Computed values

Task: estimate the GGA-PBEsol result for ScCuCr2S4 in P4/mmm (remark: doubtful: it includes the strain energy of another functional's geometry).
Answer: formation energy -0.7 eV per atom

Q: What does MACE-MPA-0 (machine-learned potential) give for SnGe2Te3 in C2/m?
A: The formation energy is -0.2 eV per atom.

Q: What does LDA give for Cu2NiSn in Pm?
A: The formation energy is -0.1 eV per atom.
Measurements on Cu2NiSn (alloy, Fm-3m) find a formation enthalpy of -56.39 kJ/mol (298 K, tin solution drop calorimetry).

Q: What does MS2 give for VMoSe5 in I4mm (remark: doubtful: it includes the strain energy of another functional's geometry)?
A: The formation energy is 0.1 eV per atom.